Computed values

formula; space group; case; functional; remark; result; observed
SnSi7; P21/m; Al substituting for Sn, 1 in 8; r2SCAN meta-GGA; -; density of states within about 0.4 eV of the Fermi energy 0.117 states/eV per atom; -
VFe2Pt2; C2/m; (100) surface, 8.9 Å film; r2SCAN meta-GGA; doubtful; net spin moment 0.85 Bohr magnetons per atom; -
InGa3Al3P7; R3m, no. 160; point defect v_P^{0} (site 3 of 7), 42-atom cell; HSE06 hybrid DFT; doubtful: the run may have ended in a false, metastable or unconverged electronic or spin state; "theoretical max. energy gap near EF 0.418 eV; theoretical HOMO-LUMO gap 0.000 eV; total magnetization of the cell 0.500 Bohr magnetons; max. atomic spin moment ms 0.048 Bohr magnetons"; -
ordered Ga0.4Al0.6As0.4Sb0.6; R3m, no. 160; (11-20) slab, 4.2 Å film; HSE12s; -; ionization potential (IP) 5.65 eV; -
Mg4Pt2PdIn; C2/m; -; HSE06 hybrid DFT; -; V/N 16.9 Å³/atom; -
Cs2PdH2; Pnnm, no. 58; point defect v_Cs^{0}, 30-atom cell; HSE06 hybrid DFT; -; "theoretical max. energy gap near EF 2.566 eV; theoretical HOMO-LUMO gap 0.000 eV"; -
Cu8P; I4/mmm, no. 139; point defect P_Cu^{0} (next to 10 Cu and 2 P), 27-atom cell, P-rich; r2SCAN meta-GGA; -; formation energy E_f 0.34 eV; -
HfRhNiSn; F-43m, no. 216; (110) slab, 4.5 Å film; r2SCAN+rVV10; -; WF 4.19 eV; -
KZn2BO3Br2; R32, no. 155; -; r2SCAN meta-GGA; -; "length of lattice vector a 4.967 Å; unit cell dimension c 28.36 Å"; a = 4.962, c = 28.199 Å (293 K, X-ray diffraction)
BaCrS3; P63/mmc, no. 194; (10-10) slab, 22.8 Å film; HSE06 hybrid DFT; -; net spin moment 0.40 Bohr magnetons per atom; -
AuAl; Pnma, no. 62; point defect Ga_Au, 6.25% Ga; r2SCAN meta-GGA; doubtful: the cells may differ in a second way, such as a distortion that only some of them made, so their differences needn't come from the stated change; density of states within about 0.4 eV of the Fermi energy 0.206 states/eV per atom; -
CaLaCo4P4; P4/mmm, no. 123; point defect v_Ca^{0}, 40-atom cell; PBEsol+DMFT; -; "maximum PM-phase persistent d-shell moment 0.337 Bohr magnetons; largest instantaneous d-shell magnetic moment 1.404 Bohr magnetons"; -
LaCoZn; P-62m, no. 189; -; SevenNet-l3i5 (machine-learned potential); -; minimum optical phonon frequency ω_min at the Γ point (imaginary modes negative) 21.78 cm-1; -
Ga2Al5BAs8; Fmm2, no. 42; point defect v_As^{0} (site 2 of 4), 32-atom cell; BEEF-vdW; -; max. atomic spin moment ms 0.072 Bohr magnetons; -
Cr2AgS4; C2/m, no. 12; (001) slab, 5.3 Å film; HSE06 hybrid DFT; doubtful: it includes the strain energy of another functional's geometry; E_surf 1.58 J/m²; -
Sc2Pd2Ge; C2/c; -; r2SCAN+D3(BJ)+SOC; -; density of states within about 0.2 eV of the Fermi energy 0.450 states/eV per atom; -
ordered TaSe1.25S0.75; Cm, no. 8; -; r2SCAN meta-GGA; doubtful: it includes the strain energy of another functional's geometry; heat of formation -1.00 eV/atom; -
ordered Mg0.4Cd0.6Te; R3m, no. 160; (11-20) slab, 6.9 Å film; PET-OMAD-S (machine-learned potential); -; E_surf 0.31 J/m²; -
ordered Na0.5Li0.5SnBr3; R3, no. 146; point defect Li_Sn^{0} (site 1 of 2), 30-atom cell; HSE06 hybrid DFT; -; "theoretical max. energy gap near EF 2.229 eV; theoretical HOMO-LUMO gap 0.362 eV"; -
Pt4Ni5; I4/mmm; (100) surface, 15.6 Å film; HSE06 hybrid DFT; doubtful: it includes the strain energy of another functional's geometry; E_surf 1.35 J/m²; -
CaZnSbH; R-3m, no. 166; -; GGA-PBEsol; -; "C13 21.54 GPa; C33 87.62 GPa; C44 31.48 GPa; Hill-averaged Poisson ratio 0.226; vL (polycrystal) 4.427 km/s; polycrystalline transverse sound velocity 2.634 km/s"; -
ordered Cd0.2Hg0.8Se0.4Te0.6; R3m, no. 160; (11-20) slab, 4.5 Å film; GGA-PBEsol; -; ionization potential (IP) 5.20 eV; -
Mn5Si3-type Zr5Si3; P63/mcm; Li substituting for Si, 1 in 12; GGA-PBEsol; -; substitutional energy 3.60 eV; -
Nb8Pd; -; (001)-oriented slab, about 14 Å thick ({110} on the underlying cubic axes); HISS+SOC; -; WF 4.67 eV; -